First-principles data

[r2SCAN] CaY4Bi4Te in I4/mmm: formation energy = -1.27 eV/atom
[HSE06] trigonal Al₄O₉V₂ in #165: magnetic moment = 0.00 μB/atom
[r2SCAN] hexagonal DyNiTl in #189: formation energy = -0.39 eV/atom
[r2SCAN] Cu2WO4 in C2: density = 7.06 g/cm³, energy above competing phases = 30 meV/atom, cohesive energy = 5.39 eV/atom
[r2SCAN] triclinic O₆Rh₃Tl in #2: formation energy = -0.93 eV/atom
[r²SCAN+rVV10] face-centered cubic strontium, (100)-oriented surface: surface energy = 0.42 J/m2
[r2SCAN] trigonal Nb₅Os₂W in #152, (101̄2)-oriented surface: surface energy = 3.09 J/m2
[r2SCAN] Ac2Pd6Si in R-3m, (20-25) surface: work function = 3.77 eV
[PBEsol] monoclinic As₂OsSe in #14: shear modulus = 87 GPa, Young's modulus = 214 GPa
[r²SCAN+rVV10] orthorhombic Ni₃Th in #71, (001)-oriented surface: surface energy = 1.42 J/m2
[r2SCAN] orthorhombic InZr₃ in #51, (001)-oriented surface: surface energy = 1.27 J/m2
[r2SCAN] TiV2AlB4 in P63/mmc: density = 4.62 g/cm³, cohesive energy = 6.10 eV/atom, states at Fermi level = 0.372 per eV per atom
[HSE06+D3] rhombohedral NaPSn in #160: magnetic moment = 0.00 μB/atom
[r²SCAN+U] CuB2O4 in I-42d: volume = 8.8 Å³/atom [lab value: volume 8.90 Å³/atom (diffraction)]
[r2SCAN] benitoite-type BaO₉Si₄: shear modulus = 82 GPa, Young's modulus = 207 GPa
[r²SCAN+rVV10] Mg5TeSe4 in I4/m: theoretical band gap = 2.08 eV
[r2SCAN] Mg2TiB4 in R-3m, (0001) surface: surface energy = 1.08 J/m2
[r2SCAN] hexagonal Lu₂(CN₂)₃ (lutetium carbodiimide) in #182, Heᵢ center: binding energy of one added He atom = -0.10 eV, volume that one added He atom takes up = 1.9 Å³, change of the cell's net moment with one He atom added = 0.00 μB
[r²SCAN+rVV10] Ba3SiO in Pnma, (100) surface: surface energy = 0.58 J/m2
[r²SCAN+rVV10] trigonal KNbTe₂ in #157, (0001)-oriented surface (remark: may be polar): surface energy = 0.54 J/m2
[r2SCAN] tetragonal Ga₂HgTi in #123, (110)-oriented surface: work function = 4.48 eV
[r2SCAN] Ge2MoN4 in P63/mmc: volume = 11.5 Å³/atom
[r2SCAN] hexagonal Hf₉N₁₀Rb in #194: magnetic moment = 0.00 μB/atom
[r2SCAN] rhombohedral AlBa₂BiO₆ in #166: magnetic moment = 0.00 μB/atom
[r²SCAN+rVV10] monoclinic BaB₂O₄ (BBO) in #15: volume = 13.8 Å³/atom [lab value: BaB2O4 (R3c): volume 13.75 Å³/atom (98 K, diffraction)]
[r2SCAN] cubic Ni₁₂SiZn₃ in #229: formation energy = -0.19 eV/atom
[r²SCAN+rVV10] monoclinic HfLu₂S₆Sn in #12, elements: Lu and Sn: energy of the cheapest swap of Lu and Sn = 0.54 eV
[r²SCAN+rVV10] monoclinic Be₂CdS₅Zn₂ in #4: volume = 18.1 Å³/atom
[r2SCAN] triclinic Ag₃₁Cu₁₅Hg₂O₆₄P₁₆ in #1: volume = 12.9 Å³/atom
[r2SCAN] orthorhombic B₄NiY in #55: formation energy = -0.57 eV/atom
[r²SCAN+U] NiSb2O4 in P42/mbc, (110) surface: ionization potential = 6.21 eV
[r2SCAN] Li2HfZrCo2Si2 in P-4m2, (111) surface, no spin: surface energy = 2.00 J/m2